{"formula": "digallium pentatelluride", "sg": "I4/m", "xc": "HSE06", "computed band gap [eV]": 1.6, "lab value": "Ga2Te5 (I4/m): smallest direct gap = 1.36 eV (film, optical absorption corrected for scattering)"}
{"formula": "Au₃InSb₂", "sg": "I4/mmm", "case": "(110) facet, 5.6 Å film", "xc": "HSE06", "computed band gap [eV]": 0.0}